First-principles data

- Sr3Ga2As4 (C2/c), neutral Ga vacancy, 36-atom cell, from the pure elements: DFT-PBEsol defect formation enthalpy ΔH_f 2.74 eV
- Zr4TiIn3 (I4/mmm), (100) surface, 8.7 Å film: DFT (LDA) (remark: doubtful: it includes the strain energy of another functional's geometry) surface energy γ 1.66 J/m²
- Ir3Cr (P6_3/mmc, #194): DFT-PBEsol formation energy per atom -0.23 eV atom⁻¹
- FeRuZrSc (F-43m, #216): MACE-MPA-0 (machine-learned potential) longitudinal sound velocity v_l (polycrystalline) 5.726 km/s, transverse sound velocity v_t of the polycrystalline aggregate 3.002 km/s, Debye temperature from elastic constants 392.6 K
- iron disilicide (FeSi2) (P4/mmm, #123), (001) face, thickness t = 20.4 Å: DFT-PBEsol work function Φ 5.51 eV [measured: FeSi2 (Cmce): work function = 4.7 eV (film, ultraviolet photoelectron spectroscopy)]
- GaCu2AgSc4 (R-3m, #166), (10-10) face, thickness t = 5.4 Å: vdW-DF2 work function Φ 3.14 eV
- potassium tantalate (KTaO3) (R-3, #148), (11-20) face, thickness t = 8.1 Å: DFT (r2SCAN) surface energy γ 0.63 J/m²
- RbCl2 (I4/mmm, #139), (100) face, thickness t = 9.0 Å: DFT (r2SCAN) surface energy γ 0.27 J/m²
- ZnHg2STe2 (Cm, #8), Se_Te defect (site 2 of 4), 1/12 substitution: MS-B86bl (remark: doubtful: it includes the strain energy of another functional's geometry) energy of substitution -0.17 eV
- Mo2W3Nb (Imma, #74), (110) face, thickness t = 4.0 Å: HISS calculated bandgap energy 0.00 eV
- VNb4Ge3 (I4/mcm, #140), (101) face, thickness t = 11.2 Å: HSE12s calculated bandgap energy 0.00 eV
- Al5Rh2 (P6_3/mmc, #194), Ag_Rh defect (9-fold site), 1/8 substitution: AM05 (remark: doubtful: it includes the strain energy of another functional's geometry) energy of substitution 3.24 eV